Computed values

TaGe (F-43m)
functional: LAK
volume: 25.8 Å³ per atom

Si-II
functional: DFT (PBE)
volume: 15.4 Å³ per atom
experimental value: Si (Fd-3m): volume 20.02 Å³/atom (300 K, diffraction)

T2-MgAl2C2, -2.4% biaxial strain parallel to (11-20)
functional: PET-OMat-S (machine-learned potential)
volume: 11.1 Å³ per atom
experimental value: unstrained MgAl2C2 (P-3m1): volume 11.49 Å³/atom (298 K, diffraction)

Y2Sc2AlIn3N8 (P2), +0.75% uniaxial strain along [001]
functional: CHGNet 0.3.0 (machine-learned potential)
volume: 12.8 Å³ per atom

Zn3S2Se (P3m1), +3% biaxial strain parallel to (0001)
functional: Stillinger-Weber (force field)
volume: 21.5 Å³ per atom

phi-AgIn2 (I4/mcm), +1.6% biaxial strain in the (001) plane
functional: DFT (r2SCAN)
volume: 22.7 Å³ per atom
experimental value: unstrained AgIn2 (I4/mcm): volume 22.17 Å³/atom (diffraction)

MnPtSb (F-43m)
functional: DFT (LDA)
volume: 19.1 Å³ per atom
experimental value: volume 19.81 Å³/atom (diffraction)

AlGaB2N4 (Amm2), -2% uniaxial deformation along [001]
functional: DFT (r2SCAN)
volume: 8.2 Å³ per atom

half-Heusler LaPtBi (F-43m)
functional: DFT (PBE)
volume: 28.2 Å³ per atom

PdNi3GeSi3 (Pm)
functional: DFT (r2SCAN)
volume: 13.0 Å³ per atom

Sc2AlN3 (P-3m1), +1% uniaxial deformation along [1-100]
functional: MACE-MPA-0 (machine-learned potential)
volume: 10.6 Å³ per atom

H2CoO2 (P-3m1), +1.6% biaxial strain in the (0001) plane
functional: r²SCAN+rVV10
volume: 7.7 Å³ per atom

Ta2CrSi6 (C222)
functional: PET-OMat-S (machine-learned potential)
volume: 13.9 Å³ per atom

CoPtNi2Si4 (P21/m), +1.6% biaxial strain parallel to (001)
functional: GFN1-xTB (tight binding)
remark: doubtful: it relaxed to a cell whose proportions differ from the given one's by over 8%
volume: 14.1 Å³ per atom

Rb2CaZnF6 (P4/mmm)
functional: DFT (LDA)
volume: 14.8 Å³ per atom

PdPt3SiGe3 (Pm), -0.5% biaxial strain parallel to (001)
functional: PET-OMAD-S (machine-learned potential)
volume: 15.7 Å³ per atom

TaWCr2P4 (Amm2)
functional: PET-OMat-S (machine-learned potential)
volume: 13.8 Å³ per atom

HfVO4 (P-4m2)
functional: DFT (PBEsol)
volume: 9.9 Å³ per atom

ordered PbSe0.25Te0.75 (R-3m), -2.4% biaxial strain parallel to (0001)
functional: DFT (LDA)
volume: 30.6 Å³ per atom

δ3-MoN, -2% biaxial strain parallel to (0001)
functional: DFT (PBEsol)
volume: 9.6 Å³ per atom
experimental value: unstrained MoN (P63mc): volume 10.01 Å³/atom (diffraction)

Al4HfTiO10 (Amm2)
functional: DFT (PBEsol)
volume: 10.6 Å³ per atom

SnGeBi2Sb2Te8 (P2)
functional: MACE-MPA-0 (machine-learned potential)
volume: 34.9 Å³ per atom

K3W4O12 (Im-3m), at 8 gigapascals
functional: DFT (r2SCAN)
volume: 12.0 Å³ per atom

Fe3PtPdNi (Amm2), -1.6% uniaxial deformation along [100]
functional: DFT (PBE)
volume: 13.0 Å³ per atom